Simulation summary

At the r²SCAN level, V<sub>Ni</sub><sup>0</sup> in Ni<sub>4</sub>Sn<sub>3</sub>Sb<sub>9</sub> in Cm, no. 8 (Ni-rich) shows an E<sub>form</sub> of 1.71 eV.
According to HSE06+D3, Cu<sub>2</sub>Al<sub>2</sub>TeSe<sub>3</sub> in Fmm2, no. 42 has a cell volume per atom of 22.2 Å3/atom.
Experimentally, PoO2 (Fm-3m) has a density of 8.96 g/cm³. At the r2SCAN+U level, PoO<sub>2</sub> in Fm-3m, no. 225 shows a density ρ of 9.87 g cm⁻³.
At the HSE06 level, Y<sub>2</sub>Ti<sub>3</sub>O<sub>7</sub>S<sub>2</sub> in Amm2, no. 38 shows a cell volume per atom of 14.0 Å3/atom.
According to r²SCAN, Mg<sub>7</sub>Pt<sub>23</sub>Au<sub>4</sub> in Cmmm, no. 65 has a bulk modulus of 201 GPa.
According to r²SCAN, the (131) ScHf<sub>2</sub>N surface in C222<sub>1</sub>, no. 20 has a specific surface energy of 1.79 J m⁻².
At the r²SCAN level, ScZrFe3Al in P63mc shows a max. atomic moment of 2.41 μB, a magnetization of 0.00 T, a Fermi-level spin polarization magnitude of 0.00 % and a FM stabilisation energy against the most favourable competing order of -43 meV per magnetic atom.
According to r²SCAN, Mo26Sb in Im-3m has a cell volume per atom of 15.8 Å3/atom.
At the r²SCAN level, YbO in Fm-3m, no. 225 shows a formation energy of -3.18 eV per atom.
According to r²SCAN, V<sub>N</sub><sup>0</sup> in ThZr<sub>2</sub>N<sub>4</sub> in Pnma, no. 62 has a total magnetic moment difference (cell with one vacancy minus perfect cell) of 0.57 μB.
According to the study of doping limits (r2SCAN, against HSE06's band edges), K<sub>3</sub>TiS<sub>3</sub> in Cmce, no. 64 has a p-type dopability limit above the valence band edge of -0.47 eV and an n-type Fermi-level pinning position below the conduction band edge of 0.21 eV.
In experiments on Cu2ZnSiS4 (wurtz-stannite, Pmn21), the smallest direct gap is 3.48 eV (single crystal, E parallel to c, extrapolated to 0 K, piezoreflectance). At the HSE06 level, kesterite Cu<sub>2</sub>ZnSiS<sub>4</sub> in I-4, no. 82 shows a computed minimum vertical gap between the valence and conduction bands of 2.99 eV.
Experiment gives AgInTe2 (I-42d) a formation enthalpy of -115 kJ/mol (at 298 K, by electromotive force measurements). According to r2SCAN+rVV10, AgInTe<sub>2</sub> in P-4m2, no. 115 has a formation energy of -0.32 eV per atom.
At the r²SCAN level, Zr<sub>8</sub>Ru<sub>2</sub>N<sub>5</sub> in P-3m1, no. 164 shows a density ρ of 7.63 g cm⁻³, a decomposition energy ΔE<sub>d</sub> (compound minus competing phases) of 182 meV/atom, a cohesive energy per atom of 6.80 eV per atom and a DOS at E<sub>F</sub> of 0.50 per eV per atom.
According to r²SCAN, SrLa<sub>2</sub>O<sub>4</sub> in Pnma, no. 62 has a density ρ of 6.12 g cm⁻³, a decomposition energy ΔE<sub>d</sub> (compound minus competing phases) of 43 meV/atom and a cohesive energy per atom of 6.44 eV per atom.
According to HSE06+D3, Mg<sub>2</sub>Ga<sub>2</sub>Se<sub>3</sub>S<sub>2</sub> in P-3m1, no. 164 has a magnetic moment per atom of 0.00 Bohr magnetons per atom.
According to r²SCAN, the (1-10) surface of La5Th3Ge6 in P1 has a specific surface energy of 1.09 J m⁻².
According to r2SCAN+rVV10, Th<sub>2</sub>FeNiSb<sub>2</sub> in I-42d, no. 122 has a formation energy of -0.62 eV per atom.
According to r²SCAN, ordered Mg<sub>0.2</sub>Zn<sub>0.8</sub>Se in Pmn2<sub>1</sub>, no. 31 has a modulus of elasticity in shear of 27 GPa and an elastic modulus of 71 GPa.
According to r²SCAN, ScNi<sub>3</sub>Cu<sub>2</sub> in Cmmm, no. 65 has a density ρ of 7.48 g cm⁻³, a decomposition energy ΔE<sub>d</sub> (compound minus competing phases) of 53 meV/atom, a cohesive energy per atom of 4.51 eV per atom and a DOS at E<sub>F</sub> of 0.53 per eV per atom.
According to r2SCAN+D4, Hf<sub>2</sub>TiTe<sub>2</sub> in I4/mmm, no. 139 has a cell volume per atom of 24.5 Å3/atom.
According to r2SCAN+rVV10, SbP in P2/m, no. 10 (remark: with spin-orbit coupling) has a decomposition energy ΔE<sub>d</sub> (compound minus competing phases) of 71 meV/atom.
At the r²SCAN level, the (110) surface of Hf2TaC3 in I4/mmm shows a specific surface energy of 1.72 J m⁻².
According to r²SCAN, Zr<sub>6</sub>Sn<sub>16</sub>TaMoO<sub>48</sub> in P-31m, no. 162 has a bulk modulus of 202 GPa.
At the r²SCAN level, alpha′-NaV<sub>2</sub>O<sub>5</sub> shows a max. atomic moment of 0.36 μB, a magnetization of 0.00 T and a FM stabilisation energy against the most favourable competing order of -12 meV per magnetic atom.
At the the study of adsorption in HSE06+D4 (starting from r2SCAN's structures) level, the (100) BeZn<sub>2</sub>P<sub>6</sub> surface in Pna2<sub>1</sub>, no. 33 shows a ΔE<sub>ads</sub>(CO) at the HSE06-D4 level of -1.00 eV.
According to r²SCAN, VRu<sub>3</sub> in P2<sub>1</sub>/m, no. 11 has a density ρ of 10.88 g cm⁻³, a decomposition energy ΔE<sub>d</sub> (compound minus competing phases) of 95 meV/atom, a cohesive energy per atom of 5.98 eV per atom and a DOS at E<sub>F</sub> of 0.82 per eV per atom.
At the r2SCAN+rVV10 level, Ca<sub>9</sub>(HTe)(OH)<sub>17</sub> in Cm, no. 8 shows a bulk modulus of 25 GPa.
At the HSE06+D3 level, NbWS3Cl in P3m1 shows a cell volume per atom of 17.4 Å3/atom.
At the r2SCAN+rVV10 level, the (010) Al<sub>7</sub>As<sub>5</sub>S<sub>3</sub> surface in Pmc2<sub>1</sub>, no. 26 shows a specific surface energy of 0.73 J m⁻².
Measurements on NbRh3 (Pm-3m) find a volume of 14.34 Å³/atom (diffraction). At the r²SCAN level, NbRh3 in Pm-3m (no spin) shows a cell volume per atom of 14.4 Å3/atom.
At the HSE06+D3 level, BSe in P6<sub>3</sub>mc, no. 186 shows a formation energy of -0.24 eV per atom.